orthorhombic Ba2YCu3O7 by rVV10 (remark: without LO-TO splitting) => highest optical phonon frequency at Γ 553 1/cm
KI (Fm-3m) by r2SCAN+rVV10 (remark: without LO-TO splitting) => highest optical phonon frequency at Γ 110 1/cm; vs experiment: KI (Fm-3m): highest zone-centre phonon = 101 cm⁻¹ (film, far-infrared transmission)
CrBr3 (R-3, No. 148) by PBE0 (remark: without LO-TO splitting) => highest optical phonon frequency at Γ 313 1/cm; vs experiment: highest zone-centre phonon = 278 cm⁻¹ (rhombohedral BiI3 type, single crystal, Raman spectroscopy)
LiH (Fm-3m, No. 225) by BLYP (remark: without LO-TO splitting) => highest optical phonon frequency at Γ 510 1/cm; vs experiment: highest zone-centre phonon = 592 cm⁻¹ (zone-centre TO phonon)
ilmenite NiTiO3 by RPBE (remark: without LO-TO splitting) => highest optical phonon frequency at Γ 638 1/cm; vs experiment: highest zone-centre phonon = 705 cm⁻¹ (powder, Raman spectroscopy)
BaMnO3 (P6_3mc, No. 186) by LAK (remark: without LO-TO splitting) => highest optical phonon frequency at Γ 666 1/cm; vs experiment: highest zone-centre phonon = 663 cm⁻¹ (polycrystal, 300 K, infrared reflectivity)
1T-ZrSe2 (P-3m1, No. 164) by r2SCAN-L (remark: without LO-TO splitting) => highest optical phonon frequency at Γ 247 1/cm
cubic BN by HSE06+D3 (remark: without LO-TO splitting) => highest optical phonon frequency at Γ 1100 1/cm; vs experiment: highest zone-centre phonon = 1055 cm⁻¹ (zinc blende, UV Raman)